PBE run on spinel cadmium chromite finished: spin magnetic moment of Cr = 2.38 μB
revPBE+D3 run on Na2MoO4 (Fd-3m) finished: V/N = 13.5 Å³ per atom [experimental value: volume = 13.50 Å³/atom (298 K, diffraction)]
BLYP run on Ba2B10O17 (P-1, triclinic) (remark: it relaxed far from the starting structure) finished: enthalpy of formation = -2.69 eV/atom
HSE06 run on V3BiPb3O12 (Cc, monoclinic), r2SCAN-optimized structure finished: theoretical minimum vertical gap between the valence and conduction bands = 3.83 eV
HSE06 run on portlandite (calcium hydroxide) finished: enthalpy of formation = -1.95 eV/atom [experimental value: formation enthalpy = -986.09 kJ/mol (portlandite, 298 K)]
r2SCANh run on cesium thiocyanate (Pnma, orthorhombic) finished: Θ_D = 145 K [experimental value: Debye temperature = 132 K (from elastic constants, from room-temperature ultrasonic elastic constants)]
r2SCAN+D4 run on potassium trimolybdate (C2/c, monoclinic) finished: static k value = 8.3 [experimental value: static permittivity = 5.6 (ceramic, microwave frequency, sintered at 520 °C)]
rVV10 run on Er (P63/mmc) finished: C33 = 93.3 GPa, C44 = 28.6 GPa, C66 = 29.5 GPa [experimental value: C33 = 84.7 GPa (single crystal), C44 = 28.1 GPa (hcp, single crystal, 298 K, adiabatic)]
optB86b-vdW run on 1T-vanadium(II) chloride finished: cell parameter a = 3.474 Å, length of lattice vector c = 5.870 Å [experimental value: a = 3.6, c = 5.84 Å (CdI2 type, 298 K)]
vdW-DF-cx run on gamma'-MoC (P63/mmc) finished: V/N = 10.3 Å³ per atom
B3LYP run on hercynite (iron aluminate) finished: incompressibility = 198 GPa [experimental value: bulk modulus = 211 GPa]
r2SCANh run on IrHo (Pm-3m, cubic) finished: V/N = 19.4 Å³ per atom [experimental value: volume = 19.36 Å³/atom (diffraction)]
r2SCAN+D4 run on D019 Mn3Ge finished: magnetization M = 0.65 μ_B/atom [experimental value: Mn3Ge (D0_22, I4/mmm): saturation moment per atom = 0.23 μB (298 K, composition Mn3.4Ge)]
BLYP run on zincochromite (zinc chromite) (remark: the highest of several) finished: wavenumber of the LO mode at the zone centre = 627 cm-1
HSE06 with spin-orbit coupling run on chalcopyrite AgAlSe2 (I-42d), on the r2SCAN structure finished: theoretical energy gap = 2.25 eV [experimental value: band gap = 2.55 eV (chalcopyrite)]
HSE06+D3 run on Rb3Sb2Br9 (P-3m1, trigonal) finished: enthalpy of formation = -1.25 eV/atom
mBJ run on Sn3MgCs2Se8 (P2_12_12_1, orthorhombic), after r2SCAN+rVV10 structural relaxation finished: theoretical minimum vertical gap between the valence and conduction bands = 2.03 eV [experimental value: band gap = 1.92 eV (orthorhombic)]
B3LYP run on pyrite-type rhodium diselenide finished: magnetization M = 0.22 μ_B/atom
BEEF-vdW run on half-Heusler NiMnSb (F-43m, cubic) finished: magnetization M = 1.34 μ_B/atom [experimental value: saturation moment per atom = 1.28 μB (C1b)]
LAK run on szomolnokite (FeSO4·H2O) (C2/c, monoclinic) finished: spin magnetic moment of Fe = 3.45 μB
optB88-vdW run on B2 ScAg (Pm-3m) finished: enthalpy of formation = -0.33 eV/atom [experimental value: formation enthalpy = -52.5 kJ/mol]
BEEF-vdW run on zinc-blende GaP (F-43m) finished: TO phonon frequency at Γ = 342 cm-1 [experimental value: zone-centre TO phonon = 367 cm⁻¹ (300 K)]
HSEsol run on RTA (rubidium titanyl arsenate) finished: V/N = 14.6 Å³ per atom [experimental value: volume = 14.89 Å³/atom (295 K, diffraction)]
OFR2 run on diplatinum silicide (I4/mmm, tetragonal) finished: enthalpy of formation = -0.72 eV/atom [experimental value: formation enthalpy = -190 kJ/mol (298.15 K, calorimetry)]